We ran GGA-PBEsol on a two-dimensional crystal of AgP₂BiS₆ (remark: doubtful) and found that its valence band maximum below the vacuum level is 6.26 eV. When a neutral C vacancy (VC) (site 1 of 2) in HfTa₂C₃ (space group Immm) (30-atom cell) is calculated with LDA, the mean radial shift ⟨Δr⟩ of the defect's first neighbours (negative if inward) is 0.085 Å and the largest displacement magnitude among host-lattice atoms is 0.118 Å. When a two-dimensional crystal of Hf₂PS₂Cl is calculated with GGA-PBEsol (remark: doubtful), the conduction band minimum below the vacuum level is 5.22 eV. We ran LDA on Pb₆TeSe₂S₃ (space group C2/m) (remark: doubtful: the gap is so narrow that the bands may be inverted) and found that its me* is 0.12 mₑ. When a neutral S vacancy (VS) (site 4 of 6) in CdZn₅S₆ (space group P3m1) (36-atom cell) is calculated with GGA-PBE, the mean radial shift ⟨Δr⟩ of the defect's first neighbours (negative if inward) is -0.083 Å and the largest displacement magnitude among host-lattice atoms is 0.785 Å. We ran GGA-PBE on the (11-20) surface of HfTaSi2 (space group R-3m) (7.3 Å film) (remark: doubtful: it includes the strain energy of another functional's geometry) and found that its surface energy γ is 1.79 J/m2. We ran r2SCAN+D3(BJ)-ATM on a neutral Sc vacancy in LaSc2S4I (space group P4/mmm) (32-atom cell) (remark: doubtful) and found that its cell spin magnetic moment is 0.000 μ_B and its highest spin moment of any atom is 0.000 μ_B. When a two-dimensional crystal of MoSeS (space group C2/m) (2 layers) is calculated with r2SCAN+D3(BJ), the valence band maximum below the vacuum level is 5.44 eV. We ran GGA-PBE on a sheet of NbSe2 (space group P63/mmc) (3 layers) and found that its work function is 5.66 eV. Experimentally, NbSe2 (P63/mmc) has a work function of 5.9 eV. When Si₄GeC₃ (space group P-43m) is calculated with GGA-PBEsol, the V/N is 12.6 Å³ per atom. We ran GGA-PBE on a (010) slab of GeSnO₄ (space group Cmmm) (13.1 Å film) and found that its valence band maximum below the vacuum level is 7.40 eV. We ran GGA-PBEsol on a slab model of the (001) surface of MgPt₂Al (about 10 Å thick (on the ordered crystal's own axes), with Ag for the outermost Mg) (remark: doubtful) and found that its mean density of states in a window of roughly ±0.2 eV centred on EF is 0.335 states/eV per atom. We ran r²SCAN on AgCoO2 (space group R-3m) and found that its calculated energy band gap is 1.07 eV. We ran PBE+D3(BJ) on a two-dimensional crystal of TaSSe (space group R3m) (1 layer) and found that its mean nearest-neighbor separation is 2.514 Å, its z_max − z_min of the atomic positions is 3.247 Å and its a-axis lattice constant is 3.374 Å. When the (001) surface of Na3PSe4 (space group P-421c) (11.2 Å film) is calculated with GGA-PBE, the mean nearest-neighbor separation is 2.520 Å, the geometric slab thickness excluding atomic radii is 10.18 Å and the smallest interatomic separation is 2.229 Å. When a (10-10) slab of AlInO₃ (space group P6₃/mmc) (5.6 Å film) is calculated with r²SCAN, the valence band maximum below the vacuum level is 6.22 eV.